vdW-DF2 run on B5PAs2Sb2 (Imm2) finished: calculated electronic band gap = 1.0 eV
GGA-PBEsol run on Rh₄Ga₃Ge (P4/mmm, tetragonal) finished: calculated electronic band gap = 0.0 eV
HISS run on ZrTa3Al2 (Fmm2), on the lattice of ZrTa3Ga2 finished: calculated electronic band gap = 0.0 eV
HISS run on TiMoRu₂ (Cmcm, orthorhombic) finished: calculated electronic band gap = 0.0 eV
vdW-DF-cx run on Mn₂FeSi (P4/mmm, tetragonal) finished: calculated electronic band gap = 0.0 eV
HSEsol run on Mn2Co3Al (Cmmm) finished: calculated electronic band gap = 0.0 eV
HISS run on GaSb₃Se₄Te₂ (R3m, rhombohedral), biaxially strained by +1.6% in the (0001) plane, cell otherwise fixed finished: calculated electronic band gap = 0.5 eV
rVV10 run on Hf₂TiSe₆ (R3̄, rhombohedral), biaxially strained by +3% in the (0001) plane finished: calculated electronic band gap = 0.0 eV
HSE06 hybrid DFT run on ordered GaP₀.₂As₀.₈ (I4̄, tetragonal) finished: calculated electronic band gap = 1.6 eV; vs measured: GaP0.2As0.8 (alloy, F-43m): band gap = 1.62 eV (300 K)
r²SCAN50 run on β-gallium(II) sulfide (P6₃/mmc, hexagonal), uniaxial strain ε = -1.5% along [0001] finished: calculated electronic band gap = 4.5 eV; vs measured: unstrained GaS (P63/mmc): band gap = 2.5 eV
HISS run on W₂OF₈ (C2/m, monoclinic), biaxially strained by +3.6% in the (001) plane finished: calculated electronic band gap = 1.7 eV
HSE12s run on Ag₅Sn (R32, rhombohedral), biaxially strained by +1.2% in the (101̄0) plane finished: calculated electronic band gap = 0.0 eV